DFT results

orthorhombic NbBiO4 [No. 52] by BLYP -> formation energy per atom -2.21 eV/atom
orthorhombic PtLa [No. 63] by BLYP -> formation energy per atom -1.40 eV/atom [experiment: formation enthalpy -199 kJ/mol (298 K, high temperature calorimetry)]
monticellite (MgCaSiO4) by rev-vdW-DF2 -> formation energy per atom -3.12 eV/atom [experiment: formation enthalpy -540.6 kcal/mol, or -3.349 eV/atom (monticellite, 298 K)]
Heusler SnMnRh2 by revPBE+D3 -> formation energy per atom -0.47 eV/atom
Heusler SnMnNi2 by r²SCAN+rVV10 -> formation energy per atom -0.27 eV/atom [experiment: formation enthalpy -119 kJ/mol (give or take 0.03, by high-temperature direct reaction calorimetry)]
trigonal FeBr2 [No. 164] by DFT (PBE) -> formation energy per atom -0.43 eV/atom [experiment: formation enthalpy -249.8 kJ/mol (298 K)]
orthorhombic Nb2C [No. 62] by DFT (LDA) -> formation energy per atom -0.55 eV/atom [experiment: Nb2C (phase not stated): formation enthalpy -190 kJ/mol (298 K)]
FeB-type LaSi by optB86b-vdW -> formation energy per atom -0.76 eV/atom [experiment: formation enthalpy -130 kJ/mol, or -0.65 eV/atom (298 K)]
LBO (LiB3O5) by optB86b-vdW -> formation energy per atom -2.54 eV/atom [experiment: formation enthalpy -1113.7 kcal/mol for Li2B6O10, or -2.683 eV/atom (polycrystal, 298 K, solution calorimetry)]
ZrSnS3 [Pnma] by rVV10 -> formation energy per atom -1.20 eV/atom
B2 AgSc by DFT (LDA) -> formation energy per atom -0.33 eV/atom [experiment: formation enthalpy -52.5 kJ/mol, or -0.272 eV/atom]
A15 Mo3Al [Pm-3n] by hybrid DFT (HSE06) -> formation energy per atom -0.25 eV/atom